Computed values

Y<sub>2</sub>LaN<sub>3</sub> in P6<sub>1</sub>; DFT-r2SCAN; net magnetization 0.00 μB per atom
TiTaReAu in P4/nmm; DFT-r2SCAN; shear elastic modulus 102 GPa; E 266 GPa
Be<sub>4</sub>Pd<sub>5</sub>P in Amm2; DFT-r2SCAN; volume 12.2 Å^3/atom
CsSe<sub>3</sub>S<sub>3</sub> in P-1; DFT-HSE06; theoretical direct band gap 2.15 eV
ZnCuTi<sub>2</sub>Ge<sub>2</sub>(0 0 1) slab in Pmn2<sub>1</sub>; DFT-r2SCAN; surface energy 1.57 J/m²
Al<sub>8</sub>V<sub>7</sub>O<sub>28</sub>B in P1; DFT-HSE06 (remark: the magnetic order is undecided); net magnetization 0.14 μB per atom
HfZr3I4F12 in C2/m; DFT-r2SCAN; theoretical E<sub>gap</sub> 2.44 eV
Ba4LaS5 in I4/m, neutral S vacancy; r²SCAN+rVV10; change in net spin moment caused by a single vacancy 0.00 μB
OsAsP in P2<sub>1</sub>/c; DFT-r2SCAN; volume 15.9 Å^3/atom
LiNi8Ga3O16 in C2; DFT-r2SCAN; energy relative to competing phases 24 meV/atom
K<sub>2</sub>CN<sub>2</sub> in C2/m; r²SCAN+rVV10; shear elastic modulus 15 GPa; E 39 GPa
TlSc2InTe4 in R-3m; r²SCAN+rVV10; D<sub>calc</sub> 6.23 g/cm3; energy relative to competing phases 11 meV/atom; atomization energy per atom 3.96 eV/atom; Fermi-level density of states 0.07 per eV per atom
Ru<sub>2</sub>Mg<sub>7</sub>O<sub>9</sub> in P-31m; DFT-HSE06; theoretical direct band gap 3.11 eV; theoretical band gap with SOC 2.89 eV
LaTaO4 in P2/c; r²SCAN0; net magnetization 0.00 μB per atom
MoNaN<sub>2</sub>(10-11) slab in P6<sub>3</sub>/mmc; DFT-r2SCAN; surface energy 0.77 J/m²
GaTi<sub>4</sub>Ge in P-6; DFT-r2SCAN; volume 16.4 Å^3/atom
InSr<sub>3</sub>N<sub>3</sub> in P6<sub>3</sub>/m, neutral In vacancy; DFT-r2SCAN (remark: unsure); change in net spin moment caused by a single vacancy 0.00 μB
Ir<sub>10</sub>Th<sub>4</sub>K<sub>3</sub>Si<sub>10</sub> in I4/mmm; r²SCAN+rVV10; formation enthalpy -0.95 eV/atom
NbTaK<sub>2</sub>Te<sub>4</sub> in P-6m2; r²SCAN+rVV10; shear elastic modulus 33 GPa; E 81 GPa
Co<sub>5</sub>MnLu<sub>2</sub>B<sub>2</sub> in P4/mbm; DFT-r2SCAN; B<sub>0</sub> 157 GPa
TiSi<sub>2</sub> in I4/mmm; DFT-r2SCAN; formation enthalpy -0.32 eV/atom; vs experiment: TiSi2 (Fddd): formation enthalpy -160 kJ/mol (mass spectrometry)
LuSiO in R-3m; DFT-r2SCAN; volume 16.2 Å^3/atom
In<sub>2</sub>SiF<sub>6</sub> in Fm-3m; DFT-HSE06; theoretical direct band gap 4.69 eV; theoretical band gap with SOC 4.67 eV
fergusonite NbPrO<sub>4</sub>; DFT-r2SCAN; volume 13.7 Å^3/atom